According to r2SCAN meta-GGA, ZrTa5C6 [C2/m] has a V/N of 11 Å3/atom.

At the DFT (PBE) level, LiNiO6Cl [P312] ((11-20) biaxial strain, ε = +2%) shows a V/N of 10 Å3/atom.

According to PBE+D3, CdSnPAs [R3m] (-1.6% uniaxial strain along [0001]) has a V/N of 27 Å3/atom.

At the DFT (PBE) level, Sc2Y2AlN5 [I4mm] shows a V/N of 13 Å3/atom.

According to PET-MAD-S 1.6 (machine-learned potential), MoSiC2 [R3m] ((10-10) biaxial strain, ε = -2.4%) has a V/N of 11 Å3/atom.

According to PET-OMat-S (machine-learned potential), Cd2ZnSe3 [I-4m2] ((001) biaxial strain, ε = +2%) has a V/N of 28 Å3/atom.

At the Vashishta (force field) level, 14H-SiC [P3m1] (+1.5% biaxial strain in the (10-10) plane) shows a V/N of 11 Å3/atom. In the lab, unstrained SiC (P3m1) shows a volume of 10.35 Å³/atom (diffraction).

At the SevenNet-0 (machine-learned potential) level, Nb3AsP2 [Cm] (Cm ordering, 42% unlike pairs) shows a V/N of 17 Å3/atom.

According to PET-OMat-S (machine-learned potential), Ni3Cu3Sn2 [R3m] has a V/N of 14 Å3/atom.

At the PET-OMat-S (machine-learned potential) level, SnSi3C2Ge2 [Cm] shows a V/N of 17 Å3/atom.

At the DFT (PBEsol) level, ordered RbTa0.5Nb0.5O3 [Pmm2] (under an applied pressure of 10 GPa) shows a V/N of 12 Å3/atom.

At the rev-vdW-DF2 level, ordered NbW0.5Mo0.5Se4 [Pmm2] ((010) biaxial strain, ε = +1%) shows a V/N of 21 Å3/atom.

At the DFT (PBE) level, AuCuSn2 [P3m1] shows a V/N of 21 Å3/atom.

According to DFT (PBEsol), Ni5AuZn6 [Pmmm] (+1% uniaxial strain along [100]) has a V/N of 12 Å3/atom.

According to DFT-LDA, ordered W0.75Mo0.25O3 [P4mm] (under an applied pressure of 8 GPa) has a V/N of 13 Å3/atom.

According to PBE+D3(BJ), PdNb2S3Se3 [Cm] has a V/N of 20 Å3/atom.

According to rev-vdW-DF2, ScGe2SbTe5 [P3m1] (under an applied pressure of 2 GPa) has a V/N of 28 Å3/atom.

At the DFT (PBEsol) level, Na2SnMoO6 [R-3] shows a V/N of 12 Å3/atom.

At the DFT (PBE) level, TbCoPb [Pmc21] shows a V/N of 22 Å3/atom.

According to PET-MAD-S 1.6 (machine-learned potential), ordered Mg0.25Zn0.75S [P-43m] ((111) biaxial strain, ε = -0.5%) has a V/N of 20 Å3/atom.

According to SevenNet-l3i5 (machine-learned potential), BaAl2HfO6 [R32] has a V/N of 11 Å3/atom.

According to DFT (PBEsol), ZrVTi2Si4 [Pmmm] has a V/N of 15 Å3/atom.

According to DFT (PBEsol), Hf3Mo2WC3N3 [P31m] ((0001) biaxial strain, ε = -1%) has a V/N of 11 Å3/atom.

According to DFT (PBE), ordered CaZr0.5Ti0.5O3 [P4/mmm] (under an applied pressure of 9 GPa) has a V/N of 12 Å3/atom.